| crystal | symmetry | case | method | remark | result | experimental value |
|---|---|---|---|---|---|---|
| scheelite-type strontium tungstate | - | uniaxial strain ∥ [110]: +3% | mBJ | - | computed band gap 5.5 eV | - |
| tetragonal Cr1 Hf2 Ni1 | P4/mmm, no. 123 | at the lattice parameters of Hf2CrPt | HSE | doubtful | second-order elastic constant C11 48.69 GPa; second-order elastic constant C12 19.48 GPa; second-order elastic constant C13 83.56 GPa; second-order elastic constant C33 144.9 GPa; second-order elastic constant C44 56.18 GPa | - |
| orthorhombic Ag1 Cu1 Ir4 | Amm2, no. 38 | - | vdW-DF2 | - | computed band gap 0.0 eV | - |
| Y3C2 | R-3m | +0.8% biaxial strain in the (11-20) plane | r²SCAN | - | cell volume per atom 22 Å³ per atom | - |
| cubic Rn | Fm-3m, no. 225 | R-3m starting geometry | rVV10 | - | modulus of rigidity (Hill average) 3.26 GPa; polycrystalline Young's modulus (Hill) 8.41 GPa; second-order elastic constant C11 9.07 GPa; second-order elastic constant C12 5.50 GPa; second-order elastic constant C44 4.86 GPa | - |
| NiAs-type magnesium telluride | P63/mmc, no. 194 | uniaxial strain ∥ [11-20]: +2% | HSE | - | cell volume per atom 26 Å³ per atom | unstrained MgTe (P63mc): volume 32.42 Å³/atom (diffraction) |
| tetragonal Fe1 Ni1 Pt6 | I4/mmm, no. 139 | - | r²SCAN | - | formation energy per atom -0.2 eV atom⁻¹ | - |
| monoclinic ordered Pt2Al2.5In0.5 | Cm, no. 8 | - | TASK | - | density of states N(E) averaged over approximately E_F ± 0.2 eV 0.155 states/eV per atom | - |
| cubic C4 Cr3 Nb1 | Pm-3m, no. 221 | - | DFT-LDA | doubtful | formation energy per atom 0.0 eV atom⁻¹ | - |
| tetragonal cobalt(II) sulfide | I4/m, no. 87 | - | r²SCAN+SOC | - | density of states N(E) averaged over approximately E_F ± 0.2 eV 0.686 states/eV per atom | - |
| Au5Cu4Bi | P3m1 | - | PET-OMAD-S (machine-learned potential) | - | formation energy per atom 0.1 eV atom⁻¹ | - |
| kesterite Ag2ZnSiS4 | - | (001) in-plane biaxial strain of -1.5% | GGA-PBEsol | - | cell volume per atom 20 Å³ per atom | - |
| monoclinic Ag1 Ca2 In1 Te4 | P2/m, no. 10 | - | PET-MAD-S 1.6 (machine-learned potential) | - | cell volume per atom 30 Å³ per atom | - |
| W2TiSe4Te2 | P3m1 | - | rVV10 | - | density of states N(E) averaged over approximately E_F ± 0.2 eV 0.425 states/eV per atom | - |
| monoclinic ordered Cs0.5Rb0.5F2 | C2/m, no. 12 | - | HSE | doubtful: it includes the strain energy of another functional's geometry | relative energy E_rel (reference: Cmmm ordering) -51.85 meV/atom | - |
| tetragonal Al1 B1 Cu2 Se4 | I-4, no. 82 | - | PET-OMAD-S+D3(BJ) (machine-learned potential) | - | second-order elastic constant C44 46.34 GPa; isotropic Poisson ratio (VRH) 0.328; polycrystalline longitudinal elastic wave velocity v_l 4.982 km/s; polycrystalline shear wave velocity 2.522 km/s; θ_D^el 319.4 K | - |
| MgY2Ni4Si3 | P-4m2 | - | GGA-PBEsol | - | density of states N(E) averaged over approximately E_F ± 0.2 eV 0.611 states/eV per atom | - |
| tetragonal Pb1 Ru2 Y3 | P4/mmm, no. 123 | - | HSE | - | density of states N(E) averaged over approximately E_F ± 0.2 eV 0.433 states/eV per atom | - |
| rhombohedral Ge3 S4 Zn1 | R-3m, no. 166 | at the lattice parameters of Sn3ZnS4 | HSE | - | computed band gap 1.0 eV | - |
| cubic Ag1 Al1 Cu1 Ti1 | F-43m, no. 216 | - | r²SCAN | - | second-order elastic constant C44 82.71 GPa; isotropic Poisson ratio (VRH) 0.364 | - |
| orthorhombic Cl2 F3 I1 Si1 | Cmce, no. 64 | at p = 2 GPa | HSE06+D3(BJ) | - | cell volume per atom 20 Å³ per atom | - |
| rhombohedral Hf2 N5 Nb1 Ti2 | R-3m, no. 166 | (0001) in-plane biaxial strain of +2.4% | r²SCAN | - | density of states N(E) averaged over approximately E_F ± 0.2 eV 0.366 states/eV per atom; ΔE vs. the undeformed cell 18.16 meV/atom; average in-plane stress (tensile positive) 11.02 GPa | - |
| tetragonal Ga1 Ni3 | I4/mmm, no. 139 | - | rVV10 | - | density of states N(E) averaged over approximately E_F ± 0.2 eV 1.286 states/eV per atom; avg. Fermi velocity v_F 1.876 10⁵ m/s | - |
| tetragonal Ag1 Nb1 | P4/mmm, no. 123 | - | GGA-PBEsol | - | cell volume per atom 17 Å³ per atom | - |